{"compound": "tetragonal ordered BeSn0.5Si0.5P2", "space_group": "I-4", "system": "+2% (001) biaxial strain", "method": "optB86b-vdW", "calculated lowest direct band-gap energy E_dir [eV]": 1.266}
{"compound": "trigonal ordered HgSe0.5Te0.5", "space_group": "P3m1", "method": "r2SCAN50", "calculated lowest direct band-gap energy E_dir [eV]": 1.587}
{"compound": "tetragonal ordered GaP0.2As0.8", "space_group": "I-4m2", "method": "HISS", "calculated lowest direct band-gap energy E_dir [eV]": 2.125, "experiment": "GaP0.2As0.8 (alloy, F-43m): band gap = 1.65 eV (300 K, direct, electroreflectance)"}
{"compound": "trigonal Mg2Al2S3Te2", "space_group": "P-3m1", "system": "P = 4.5 GPa", "method": "r2SCAN+D4", "calculated lowest direct band-gap energy E_dir [eV]": 3.249}
{"compound": "rhombohedral Sc2S3", "space_group": "R-3", "method": "HSE06", "calculated lowest direct band-gap energy E_dir [eV]": 2.832, "experiment": "Sc2S3 (Fddd): band gap = 2.8 eV"}
{"compound": "trigonal MgZn2F6", "space_group": "P-31m", "system": "P = 8 GPa", "method": "HSE06", "calculated lowest direct band-gap energy E_dir [eV]": 7.679}
{"compound": "cubic MgTe", "space_group": "Fm-3m", "method": "HSE06", "calculated lowest direct band-gap energy E_dir [eV]": 3.025, "experiment": "MgTe (F-43m): band gap = 3.6 eV"}
{"compound": "Na2HfWO6", "space_group": "R-3", "method": "HSE06", "calculated lowest direct band-gap energy E_dir [eV]": 3.910}
{"compound": "monoclinic NaTlIn2Cl4", "space_group": "P2/m", "method": "r²SCAN", "calculated lowest direct band-gap energy E_dir [eV]": 1.743}
{"compound": "monoclinic Rb2BaCd2O4", "space_group": "C2/m", "method": "DD-RSH-CAM", "calculated lowest direct band-gap energy E_dir [eV]": 4.192}
{"compound": "monoclinic ordered In0.75Ga0.25Se0.5S0.5", "space_group": "Cm", "system": "P = 1.5 GPa", "method": "HSE06+D3(BJ)", "calculated lowest direct band-gap energy E_dir [eV]": 1.918}
{"compound": "tetragonal MgZnCdSnSe4", "space_group": "I-4", "method": "GW (G0W0@r2SCAN)", "calculated lowest direct band-gap energy E_dir [eV]": 2.493}
{"compound": "rhombohedral ordered AlAs0.5Sb0.5", "space_group": "R3m", "system": "uniaxial strain ε = +1% along [11-20]", "method": "AM05", "calculated lowest direct band-gap energy E_dir [eV]": 0.354}
{"compound": "Ca6PtO8", "space_group": "Fm-3m", "method": "LDA+U", "calculated lowest direct band-gap energy E_dir [eV]": 1.837}
{"compound": "rhombohedral CdIn4Sb4Se", "space_group": "R3m", "method": "r²SCAN", "remark": "doubtful: the gap is so narrow that the bands may be crossed or inverted", "calculated lowest direct band-gap energy E_dir [eV]": 0.015}
{"compound": "double perovskite Ba2MgWO6", "space_group": "Fm-3m", "method": "v2-sregTM", "calculated lowest direct band-gap energy E_dir [eV]": 3.048}